First-principles data

FeSi-type RuSi, uniaxially strained by +2.4% along [110] by EV93 -> calculated Eg 0.17 eV [observed: unstrained RuSi (P213): band gap 0.31 eV (activated resistivity)]
Fe6CoNi5 (space group P2/m) by PBEsol -> average volume per atom 10.8 A^3/atom
C8H12O4 (space group P-1), at 6 GPa by rVV10 -> average volume per atom 6.7 A^3/atom [observed: C8H12O4 (P-1) at ambient pressure: volume 8.83 Å³/atom (296 K, diffraction)]
ordered Ga0.2Al0.8Sb (space group I-4m2) by HSE06 -> E_form -0.28 eV atom⁻¹
Ge2Si (space group I4/mmm), relaxed from the MoSi2 structure type by HSE06 (remark: doubtful: it includes the strain energy of another functional's geometry) -> E_form 0.56 eV atom⁻¹
Bi2S2Se (space group Immm) by WC -> directionally averaged hole effective mass (harmonic mean) 0.215 m0
LaCoGe3 (space group I4mm), -2% biaxial strain in the (001) plane by r²SCAN -> average volume per atom 18.0 A^3/atom [observed: unstrained LaCoGe3 (I4mm): volume 18.67 Å³/atom (diffraction)]
C12H12S4 (space group P21/c), P = 3 GPa by TASK -> calculated Eg 1.56 eV
ordered Ga0.8Al0.2P (space group I-4m2), P = 3 GPa by r²SCAN -> median of the energy distribution of optical transitions 5.086 eV
IrCuAl2 (space group Cmme) by r²SCAN -> DOS within ~0.2 eV of EF 0.075 states/eV per atom
MoCo2Pt (space group I4/mmm), P = 5 GPa by EAM (force field) (remark: doubtful) -> average volume per atom 12.8 A^3/atom
MgSc2SnO (space group P4/mmm) by LDA -> DOS within ~0.2 eV of EF 0.655 states/eV per atom
Fe3CoPtNi7 (space group Pmmm), -1% (001) biaxial strain by HSE06 -> calculated Eg 0.00 eV
NiCuPt (space group Imma), at 4.5 GPa by BLYP -> DOS within ~0.2 eV of EF 1.200 states/eV per atom, spin polarisation of the electronic states near the Fermi level -57.76 %, maximum local spin moment 0.450 μB
SnBi2Se2Te2 (space group I-4m2) by r²SCAN -> average volume per atom 31.8 A^3/atom
Ru3Al2Co7 (space group P3m1) by PET-OMat-S (machine-learned potential) -> average volume per atom 12.1 A^3/atom